formula; symmetry; system; functional; remark; result; lab value
VMo₆; R3̄m, no. 166; -; PET-OMat-S (machine-learned potential); without LO-TO splitting; highest phonon wavenumber at q = 0 (without LO–TO splitting) 246 cm⁻¹; -
Mg₂Cd₃SeTe₄; R3m, no. 160; +2.4% biaxial strain in the (10-10) plane; r2SCAN+rVV10; -; computed band gap 0.89 eV; -
CaPd₂AsP₃; Imm2, no. 44; +1.2% biaxial strain in the (001) plane; GGA-PBEsol; -; "ΔE vs. the undeformed cell 3.408 meV/atom; average in-plane stress (tensile positive) 2.279 GPa"; -
Ba₂ZrHfO₆; Fm3̄m, no. 225; -; HSE06; -; cell volume per atom 14.6 Å³ per atom; -
In₂Ga₂As₃P; C2, no. 5; -; r2SCAN+D3(BJ); -; cell volume per atom 24.4 Å³ per atom; -
BaSrSeSO₈; P3m1, no. 156; -; r2SCAN+D3(BJ)-ATM; doubtful; harmonic mean of the directional hole effective masses 2.789 m₀; -
MnScAlS₂Se₂; P1, no. 1; -; PET-OMat-S (machine-learned potential); -; Debye characteristic temperature from elastic data 201.0 K; -
La₂CdSi; Pmmm, no. 47; -; r²SCAN; -; E_f -0.51 eV atom⁻¹; -
PbSiGe₂; C2/m, no. 12; -; HSE06; without LO-TO splitting; highest phonon wavenumber at q = 0 (without LO–TO splitting) 383 cm⁻¹; -
Ca₂MgS₃; Immm, no. 71; -; GGA-PBEsol; -; "theoretical density 2.679 g/cc; mean nearest-neighbor separation 2.694 Å; a 3.868 Å; b lattice parameter 5.538 Å; unit-cell edge length c 11.61 Å; average distance from the S site to its 6 nearest neighbors 2.748 Å"; -
GaAl₃N₄; P4̄m2, no. 115; -; PBEsol on HSE06 bands + spin-orbit coupling; -; "electron mobility (directional average, 300 K) 577.7 cm²/Vs; μ_e,ab (300 K) 523.3 cm²/Vs; μ_n (∥ c, T = 300 K) 686.6 cm²/Vs; mean electron mobility in the plane of strain at 300 K 523.3 cm²/Vs; μ_e,⊥(300 K) along the strain-plane normal 686.6 cm²/Vs; hole mobility μ_h at 300 K (averaged over directions) 34.04 cm²/Vs"; Al0.75Ga0.25N (alloy, P63mc): electron mobility 26 cm²/(V s) (film, doped, 5.6e+18 carriers per cm³, 295 K, Hall mobility, Hall effect), electron mobility 21.1 cm²/(V s) (film, 9.5e+18 carriers per cm³, n-type, Si-doped)
TaTe₄; P4/mcc, no. 124; -; PET-OMAD-S (machine-learned potential); without LO-TO splitting; highest phonon wavenumber at q = 0 (without LO–TO splitting) 183 cm⁻¹; -
Ti₂MoAlN₂; Imm2, no. 44; at 12 GPa; HISS; -; cell volume per atom 11.1 Å³ per atom; -
RhPtAl₂; Cmmm, no. 65; -; r²SCAN; -; "theoretical density 10.57 g/cc; mean nearest-neighbor separation 2.626 Å; a 5.753 Å; b lattice parameter 6.510 Å; unit-cell edge length c 2.952 Å; min. NN distance for Rh 2.626 Å"; -
CaSrSTe; R3m, no. 160; -; optB88-vdW; -; average electron effective mass 0.42 m₀; -
TaTi₂Ru; P4/mmm, no. 123; -; GGA-PBEsol; -; "lowest zone-centre optic mode frequency (negative when imaginary) 132.7 cm⁻¹; e-ph resistivity at 300 K (I ∥ ab) 19.27 μΩ·cm; c-axis electron-phonon resistivity at 300 K 39.19 μΩ·cm; λ_ep 0.603; electron mean free path λ (300 K) 4.240 nm"; -
CdHg4S2Se3; R3m; -; GGA-PBEsol; -; E_f -0.28 eV atom⁻¹; -
BaGeO3; P212121; -; HSE06; -; computed band gap 5.50 eV; -
LiAgC₂; P6̄m2, no. 187; -; PET-OMat-S+D3(BJ) (machine-learned potential); -; cell volume per atom 15.8 Å³ per atom; -
anti-ThCr2Si2-type La₂BiO₂; -; +1.6% biaxial strain in the (001) plane; r²SCAN; -; computed band gap 0.00 eV; -
CaCuN; P42/mmc; -; MACE-MPA-0 (machine-learned potential); -; "Voigt–Reuss–Hill shear modulus 46.45 GPa; E_VRH 117.2 GPa; second-order elastic constant C11 207.8 GPa; second-order elastic constant C12 46.19 GPa; second-order elastic constant C13 37.11 GPa; second-order elastic constant C33 113.8 GPa"; -
CrB-type YGe; -; -2.4% uniaxial strain along [100]; MS-B86bl; -; "density of states within about 0.2 eV of the Fermi energy 0.519 states/eV per atom; mean Fermi speed 4.519 10⁵ m/s; applied uniaxial stress (σ > 0 for tension) -2.696 GPa"; -
CsRbSbF₅; Amm2, no. 38; +0.8% biaxial strain in the (100) plane; r²SCAN; without LO-TO splitting; highest phonon wavenumber at q = 0 (without LO–TO splitting) 537 cm⁻¹; -
V₃W₅; Im3̄m, no. 229; -; N12; -; cell volume per atom 14.7 Å³ per atom; -
CaLaPdAu; Amm2, no. 38; on the lattice of CaLaPdCu; WC; -; "density of states within about 0.2 eV of the Fermi energy 0.639 states/eV per atom; mean Fermi speed 4.377 10⁵ m/s"; -
O1-NiO₂; -; -0.8% uniaxial strain along [1-100]; rVV10; doubtful: it relaxed to a cell whose proportions differ from the given one's by over 8%; lowest zone-centre optic mode frequency (negative when imaginary) 470.2 cm⁻¹; -
fcc Ag; -; +1.6% uniaxial strain along [111]; AM05; -; cell volume per atom 16.8 Å³ per atom; unstrained Ag (Fm-3m): volume 17.05 Å³/atom (293 K, diffraction)
W4Si3Ge5; Imm2; at 5 GPa; BEEF-vdW; -; cell volume per atom 14.4 Å³ per atom; -
Li₂CN₂; I4/mmm, no. 139; -; AM05; -; computed band gap 3.94 eV; -
α-SnS; Pnma, no. 62; +2% biaxial strain in the (100) plane; PBEsol on HSE06 bands + spin-orbit coupling; -; "electron mobility (directional average, 300 K) 164.9 cm²/Vs; mean electron mobility in the plane of strain at 300 K 181.0 cm²/Vs; μ_e,⊥(300 K) along the strain-plane normal 132.7 cm²/Vs; hole mobility μ_h at 300 K (averaged over directions) 13.83 cm²/Vs; μ_h (strain-plane average, 300 K) 17.48 cm²/Vs; μ_h (300 K, perpendicular to the strained plane) 6.542 cm²/Vs"; "SnS (Pnma): hole mobility 7.32 cm²/(V s) (polycrystal, 9e+14 carriers per cm³, 295 K, Hall mobility, van der Pauw Hall effect); unstrained SnS (orthorhombic, Pnma): electron mobility 13 cm²/(V s)"
GaAl₆P₇; R3m, no. 160; -; GGA-PBEsol; -; average electron effective mass 0.33 m₀; -
FrRbK2OI2; I4mm; -; N12; doubtful; harmonic mean of the directional hole effective masses 2.203 m₀; -